Calculated properties

With LDA, we obtain for AlInSe3 (R3c) a computed smallest direct gap of 0.361 eV.
Calculations on ZnO (F-43m) (-1.6% biaxial strain in the (110) plane) with r2SCAN0 yield a computed smallest direct gap of 3.384 eV. Measurements on unstrained ZnO (zinc blende, F-43m) find a band gap of 3.27 eV.
With LDA+SOC, we obtain for LaOBr (P4/nmm) a computed smallest direct gap of 3.271 eV. Measurements on it find a band gap of 5.35 eV (powder, diffuse reflectance).
With HSE, we obtain for Al2CO (P-4m2) (+2% biaxial strain in the (001) plane, other dimensions held) a computed smallest direct gap of 2.440 eV.
Calculations on MgZnO2 (Cmmm) (+0.75% biaxial strain in the (001) plane) with r²SCAN yield a computed smallest direct gap of 2.606 eV. In the lab, MgZnO2 (alloy, P63mc) shows a band gap of 4.5 eV (film).
With GW (G0W0@PBE), we obtain for Li2TlAsI6 (R-3) (+2% uniaxial strain along [0001]) a computed smallest direct gap of 3.051 eV.
With r2SCAN+D3(BJ), we obtain for LuTiSbO6 (P312) (on the lattice of LuHfSbO6) a computed smallest direct gap of 2.951 eV.
Calculations on LuSb2O4Cl (P4/mmm) (+0.8% biaxial strain in the (100) plane) with GGA-PBEsol yield a computed smallest direct gap of 1.387 eV.
Calculations on Al2S2Te (I41md) (on the lattice of Ga2S2Te) with HSE yield a computed smallest direct gap of 3.731 eV.
With HSE, we obtain for AlCuBr4 (I-4) a computed smallest direct gap of 4.195 eV. As measured, AlCuBr4 (P-42c) has an optical gap of 4.39 eV (powder, diffuse reflectance onset).
With rVV10, we obtain for Bi2STeCl2 (P3m1) a computed smallest direct gap of 0.977 eV.
With HSE, we obtain for LaNbO4 (P2/c) a computed smallest direct gap of 5.211 eV. Experiment gives LaNbO4 (C2/c) an optical gap of 4.35 eV (from a fit that allows for excitons, at an unstated temperature, by diffuse reflectance, on a powder).
Calculations on MgCu2GeSeTe3 (Cm) with PBEsol+D3(BJ) (remark: doubtful: the gap is so narrow that the bands may be crossed or inverted) yield a computed smallest direct gap of 0.070 eV.
With r²SCAN, we obtain for SnK2Se3 (P-1) (-1.5% biaxial strain in the (001) plane, other dimensions held) a computed smallest direct gap of 2.136 eV.
Calculations on Mg2Pb5S5Se2 (R3m) with LC-ωPBE+SOC yield a computed smallest direct gap of 4.309 eV.
With GLLB-SC, we obtain for Mg2SeTe (P3m1) a computed smallest direct gap of 3.722 eV.
With rVV10, we obtain for Mg2Sc2S2Se3 (P-3m1) a computed smallest direct gap of 1.674 eV.
With WC, we obtain for Cd4SSe2Te (P-4m2) (at 4 GPa) a computed smallest direct gap of 0.692 eV.
Calculations on TiSi2C3 (P63mc) (+3% uniaxial strain along [0001]) with ωB97X yield a computed smallest direct gap of 6.683 eV.
Calculations on SiO2 (Pnma) with r2SCAN+rVV10 yield a computed smallest direct gap of 7.011 eV. When SiO2 (P42/mnm) is measured, the optical gap is 8.75 eV (single crystal, 290 K, optical absorption threshold).
Calculations on Al2Ca3As4 (C2/c) (+1.2% biaxial strain in the (010) plane) with DSH yield a computed smallest direct gap of 1.958 eV.
With GW (G0W0@r2SCAN), we obtain for Al2GaSc2N5 (R3m) a computed smallest direct gap of 2.895 eV.
With revM06, we obtain for ZnGeS2 (P3m1) a computed smallest direct gap of 3.520 eV.
With r²SCAN, we obtain for B2CS (I-42d) a computed smallest direct gap of 1.647 eV.